First-principles data

r2SCAN predicts that KBiPb2O6 (I-42m) (remark: doubtful) has a cell volume per atom of 14.7 A^3/atom.
PET-OMat-S+D3(BJ) (machine-learned potential) gives TaNb2Bi3 (Cm) a lowest optical phonon frequency at Γ (imaginary shown as negative) of 48.44 cm⁻¹.
PBEsol predicts that ZrTi2N3 (I4/mmm) (ε_biax = -2% in the (001) plane) has a cell volume per atom of 9.9 A^3/atom.
PBEsol+D3(BJ) gives HgCdSe2 (P3m1) (at p = 1 GPa) a lowest optical phonon frequency at Γ (imaginary shown as negative) of 16.85 cm⁻¹.
PBEsol gives Mg3S2Se (P3m1) (at 3 GPa) a cell volume per atom of 22.5 A^3/atom.
PBE predicts that WAl2 (Fm-3m) has a density ρ of 6.939 g/cm^3, an avg. NN distance r_NN of 2.644 Å, a cell length a of 6.106 Å and a mean distance between the tungsten site and the 8 closest atoms of 2.644 Å.
PBEsol gives GaAlAsP (Pm) (uniaxial strain ε = -3% along [010]) a maximum distance from As to its first-shell neighbors of 2.439 Å and an average transverse strain of 0.724 %.
PET-OMat-S (machine-learned potential) predicts that CoNiGeSi (P21) has a lowest optical phonon frequency at Γ (imaginary shown as negative) of 127.9 cm⁻¹.
r2SCAN predicts that BiAlO3 (I4/mcm) has a m_e* of 0.24 mₑ.
LDA gives Y-123 (YBa2Cu3O7) a DOS within ~0.4 eV of E_F of 0.348 states/eV per atom.
PBEsol gives NbMoO5 (Amm2) (under biaxial strain of +2% in the (010) plane, other dimensions fixed) (remark: doubtful) a largest atomic spin magnetic moment of 0.455 μB and a total energy per atom referenced to zero strain of 14.57 meV/atom.
rigid-ion Morse (force field) predicts that ilmenite-type magnesium metagermanate (at p = 1.5 GPa) has a cell volume per atom of 9.8 A^3/atom. Experimentally, MgGeO3 (R-3) at ambient pressure has a volume of 9.67 Å³/atom (diffraction).
PBE predicts that Co3PdSi8 (Cmmm) has a DOS within ~0.4 eV of E_F of 0.280 states/eV per atom.
LDA gives CuAlCl2Br2 (Cm) (at the lattice parameters of CuGaCl2Br2) a theoretical E_g^dir of 1.389 eV. As measured, unstrained CuAlCl2Br2 (alloy, P-42c) has an optical gap of 4.39 eV (diffuse reflectance onset).
PET-OMat-S (machine-learned potential) gives NbCoCu (Imma) a formation enthalpy of 0.01 eV atom⁻¹.
LDA gives CSi5 (P3m1) a cell volume per atom of 16.3 A^3/atom.
HSE06@PBE predicts that ZrO2 (zirconia) (Pca21) (ε_biax = -2% in the (001) plane) has a theoretical E_g^dir of 5.899 eV. Experiment gives unstrained ZrO2 (monoclinic, P21/c) a smallest direct gap of 5.3 eV (electron energy loss spectroscopy).
MACE-MPA-0 (machine-learned potential) gives IrPtNi2Si4 (Pm) (uniaxial strain ε = -0.5% along [001]) a cell volume per atom of 13.6 A^3/atom.
MACE-MPA-0 (machine-learned potential) predicts that NbZr2Ta5Si4 (Cmm2) has a formation enthalpy of -0.61 eV atom⁻¹.
PBE predicts that In2GaAlSe6 (P-6m2) (remark: doubtful: it includes the strain energy of another functional's geometry) has a formation enthalpy of -0.51 eV atom⁻¹.
r2SCAN predicts that Hf6O (P-31c) has a cell volume per atom of 19.4 A^3/atom.
SevenNet-l3i5+D3(BJ) (machine-learned potential) predicts that NaLaTi2O6 (sodium lanthanum titanate) (I-42m) (ε_biax = -1.2% in the (100) plane) has a total energy per atom referenced to zero strain of 3.643 meV/atom and an average in-plane normal stress (+ tensile, − compressive) of -4.305 GPa.
PBE gives Ba2SnTiO6 (P4/mmm) a cell volume per atom of 14.1 A^3/atom.
PBE predicts that NiAuIn (P3m1) (remark: doubtful: it includes the strain energy of another functional's geometry) has a formation enthalpy of -0.04 eV atom⁻¹.